DFT results

compound & space group & case & functional & remark & result & expt. \\
\hline
SnPdTe3S & Cm & - & r2SCAN+D3(BJ) & doubtful & formation enthalpy -0.19 eV/atom & - \\
HgZnSSe & R3m & -1.5% biaxial strain in the (0001) plane & DFT (PBEsol) & - & minimum optical phonon frequency ω$_{min}$ at the Γ point (imaginary modes negative) 20.76 cm^-1 & - \\
cubic Al2 Mg6 N1 & Fm$\bar{3}$m, no. 225 & - & r2SCAN+D4 & - & density of states N(E) averaged over approximately E$_{F}$ ± 0.2 eV 0.411 states/eV per atom & - \\
W2Mo2Si5Ge3 & I4mm & - & rMS-RPBEl & - & average volume per atom 14.0 Å³ per atom & - \\
In4Al2PSb5 & P3m1 & on the lattice of Ga4Al2PSb5 & r2SCAN meta-GGA & - & mean nearest-neighbour distance 2.585 Å; In-site bond length averaged over the 4 nearest neighbours 2.660 Å & - \\
trigonal Li3 S3 Sc2 Te3 Y1 & P31m, no. 157 & +1.6% (10$\bar{1}$0) biaxial strain & HSE06 hybrid DFT & - & average volume per atom 25.2 Å³ per atom & - \\
rutile vanadium dioxide & - & at 2.5 GPa & HSE12s & - & average volume per atom 9.5 Å³ per atom & VO2 (P42/mnm) at ambient pressure: volume 9.77 Å³/atom (diffraction) \\
orthorhombic ordered HgS$_{0.25}$Se$_{0.5}$Te$_{0.25}$ & Amm2, no. 38 & - & r2SCAN meta-GGA & - & average volume per atom 30.1 Å³ per atom & - \\
tetragonal Sc2 Zn2 Zr1 & I4/mmm, no. 139 & - & DFT (PBEsol) & doubtful & bulk resistivity at room temperature 46.6 μΩ-cm & - \\
wolframite-type gallium tantalate & - & -2.4% (001) biaxial strain & evGW@r2SCAN & - & calculated minimum direct band gap 6.178 eV & - \\
triclinic As1 Bi1 Mg2 P2 & P1, no. 1 & - & TPSS & doubtful: the cell and its end members may not have kept one structure & ΔE$_{mix}$ vs. C2 Mg$_{2}$AsP$_{3}$ and C2 Mg$_{2}$Bi$_{3}$As 20.95 meV/atom & - \\
InBiO2 & P63/mmc & -3.6% biaxial strain in the (11-20) plane & HSE06 hybrid DFT & - & minimum optical phonon frequency ω$_{min}$ at the Γ point (imaginary modes negative) 28.76 cm^-1 & - \\
triclinic As2 Be1 Mg1 P2 Sn2 & P1, no. 1 & - & PET-OMat-S (machine-learned potential) & - & VRH shear modulus G 32.72 GPa; Young's modulus E in the Hill approximation 82.43 GPa; ω$_{max}$(Γ) of the simulation cell 524.1 cm^-1; ΔE$_{mix}$ vs. Cc BeSnPAs and Cc MgSnPAs 22.76 meV/atom; polycrystalline Poisson's ratio ν (Hill average) 0.260; longitudinal wave speed c$_{L}$ in a polycrystal 4.917 km/s & - \\
orthorhombic H3 Li1 Na1 Rb1 & Imm2, no. 44 & - & r2SCAN meta-GGA & - & average volume per atom 15.9 Å³ per atom & - \\
monoclinic Br1 Cl1 H2 Li4 O2 & Pm, no. 6 & - & LC-ωPBE & - & calculated bandgap 10.48 eV & - \\
cubic Au1 Ca1 Sb1 Sr1 & F$\bar{4}$3m, no. 216 & - & HSE06 hybrid DFT & - & calculated bandgap 0.70 eV & - \\
monoclinic Cu2 Pb1 Se2 Si1 Te2 & C2, no. 5 & - & DFT (PBEsol) & - & average volume per atom 24.4 Å³ per atom & - \\
trigonal ordered Ta$_{0.5}$Nb$_{0.5}$W$_{2}$ & P$\bar{3}$m1, no. 164 & - & DFT (PBEsol) & - & resistivity–mean free path product in the basal plane 8.413 10⁻¹⁶ Ω m²; c-axis resistivity–mean free path product 8.190 10⁻¹⁶ Ω m²; polycrystalline Poisson's ratio ν (Hill average) 0.311; longitudinal wave speed c$_{L}$ in a polycrystal 5.054 km/s; polycrystalline shear wave velocity 2.647 km/s; elastic-constant Debye temperature T$_{D}$ 348.5 K & - \\
orthorhombic Ir1 Ru1 Y1 & Imma, no. 74 & under biaxial strain of +3% in the (001) plane, other dimensions fixed & r2SCAN meta-GGA & - & minimum optical phonon frequency ω$_{min}$ at the Γ point (imaginary modes negative) -50.19 cm^-1 & - \\
tetragonal Si1 Ta1 Zn2 & P4/mmm, no. 123 & - & r2SCAN+D3(BJ)-ATM & - & resistivity–mean free path product in the basal plane 7.430 10⁻¹⁶ Ω m²; c-axis resistivity–mean free path product 10.46 10⁻¹⁶ Ω m² & - \\
Zr2SSeTe2 & P3m1 & - & r2SCAN+D3(BJ) & - & a 3.764 Å; c 13.36 Å; crystal density 5.561 g/cm3; mean nearest-neighbour distance 2.772 Å; min. S–1NN distance 2.615 Å; longest S bond length in the first coordination shell 2.615 Å & - \\
tetragonal Cu1 Ge1 Sr1 & I4$_{1}$md, no. 109 & - & HSEsol & - & density of states N(E) averaged over approximately E$_{F}$ ± 0.2 eV 0.382 states/eV per atom & - \\
cubic La1 Mg4 Y1 & F$\bar{4}$3m, no. 216 & -1.5% (110) biaxial strain & r2SCAN+rVV10 & - & density of states N(E) averaged over approximately E$_{F}$ ± 0.2 eV 0.907 states/eV per atom & - \\
tetragonal Ag1 Ga1 Ge1 O4 & I$\bar{4}$, no. 82 & - & MACE-MPA-0 (machine-learned potential) & - & average volume per atom 15.5 Å³ per atom & - \\